We ran r2SCAN on IrLaSi3 (I4mm, tetragonal) ((001) biaxial strain, ε = -2%) and found that its mean atomic volume is 18 Å³/atom. Experimentally, unstrained IrLaSi3 (I4mm) has a volume of 17.99 Å³/atom (diffraction).